crystal, space group, system, theory, remark, result, measured
triclinic ZnTlAlSe₃Te, "P1, triclinic", under biaxial strain of -1.5% in the (001) plane, hybrid DFT (HSE06), without LO-TO splitting, highest phonon wavenumber at q = 0 (without LO–TO splitting) 361 1/cm, -
orthorhombic CaLaNi₂Si₄, "Amm2, orthorhombic", under biaxial strain of +1% in the (100) plane, SevenNet-l3i5 (machine-learned potential), -, "ΔE vs. the undeformed cell 1.677 meV per atom; average in-plane normal stress (+ tensile, − compressive) 1.508 GPa", -
rhombohedral NaSc₂BiO₆, "R3, rhombohedral", pressure: 16 GPa, HSE06+BSE, -, E_b^exc of the direct-exciton ground state 0.878 eV; lowest optically allowed excitonic transition energy 3.225 eV; refractive index at 589 nm including excitonic effects 2.179, -
trigonal Zn₄S₂SeTe, "P3m1, trigonal", -, DFT (PBEsol), -, lowest optical phonon frequency at Γ (imaginary shown as negative) 37.12 1/cm; mean phonon thermal conductivity κ_ph at a temperature of 300 K 9.349 W/m·K; phonon thermal conductivity perpendicular to the c-axis at room temperature 10.34 W/m·K; c-axis lattice thermal conductivity at room temperature 7.362 W/m·K; direction-averaged lattice contribution to the thermal conductivity at room temperature with every element isotopically pure 9.741 W/m·K, -
cubic VZn₃, "Pm3̄m, cubic", -, DFT (PBEsol), -, cell length a 3.766 angstrom; density 7.684 g/cm3; mean nearest-neighbour (NN) spacing 2.663 angstrom, a = 3.848 Å (diffraction)
tetragonal CaLa₂Ga₃, "P4/mmm, tetragonal", "+2.4% strain along the [001] axis, no transverse cell relaxation", DFT (PBEsol), -, lowest optical phonon frequency at Γ (imaginary shown as negative) 56.02 1/cm, -
CoAl5, I4/mcm, -, SevenNet-l3i5 (machine-learned potential), without LO-TO splitting, highest phonon wavenumber at q = 0 (without LO–TO splitting) 408 1/cm, -
orthorhombic Ir₅RhCo₄, "Amm2, orthorhombic", -, hybrid DFT (HSE06), doubtful: the cell isn't fully relaxed, N(E) within ~0.4 eV of E_F 0.518 states/eV per atom; spin polarisation of the electronic states near the Fermi level -10.26 %; largest local magnetic moment (spin contribution) 2.435 Bohr magnetons; Rh₃Co₂–Ir₃Co₂ mixing energy (I4/mmm endmembers as reference) 20.49 meV per atom, -
monoclinic Ba₃SrPd₄Ag₂, "C2, monoclinic", -, AM05, -, N(E) within ~0.4 eV of E_F 0.436 states/eV per atom; Sr₂Pd₂Ag–Ba₂Pd₂Ag mixing energy (Immm endmembers as reference) 3.102 meV per atom, -
rhombohedral K₃TeO₃F₃, "R3, rhombohedral", -, SevenNet-l3i5 (machine-learned potential), -, "elastic stiffness constant C44 18.01 GPa; isotropic Poisson ratio (VRH) 0.288; speed of sound (longitudinal, polycrystalline) 3.963 km/s; transverse elastic wave velocity in the polycrystal 2.161 km/s; Debye temperature derived from elastic moduli 273.3 K", -
rhombohedral Al₃B₂P₅, "R3m, rhombohedral", -, PET-MAD-S 1.6 (machine-learned potential), "doubtful: the k-mesh, or the interpolation on it, may be too coarse", c-axis lattice thermal conductivity at room temperature 35.09 W/m·K, -
tetragonal Sc₆CuAuIn₄, "I4/mmm, tetragonal", under biaxial strain of -1.5% in the (001) plane, MACE-MPA-0 (machine-learned potential), -, volume 21 Å^3/atom, -
trigonal Ta₂Nb₂VN₅, "P3m1, trigonal", -, DFT (PBEsol), -, incompressibility 347 GPa, -
In2NP, P3m1, at 0.5 GPa, hybrid DFT (HSE06), -, computed bandgap energy 0.0 eV, -
triclinic ordered Ni₅Si₀.₅Ge₀.₅, "P1̄, triclinic", -, SevenNet-l3i5 (machine-learned potential), -, volume 11 Å^3/atom, -
rutile SnO2, P42/mnm, at 10 GPa, DFT (LDA), -, electron effective mass 0.23 mₑ, "SnO2 (rutile, P42/mnm) at ambient pressure: electron mass = 0.24 m_e"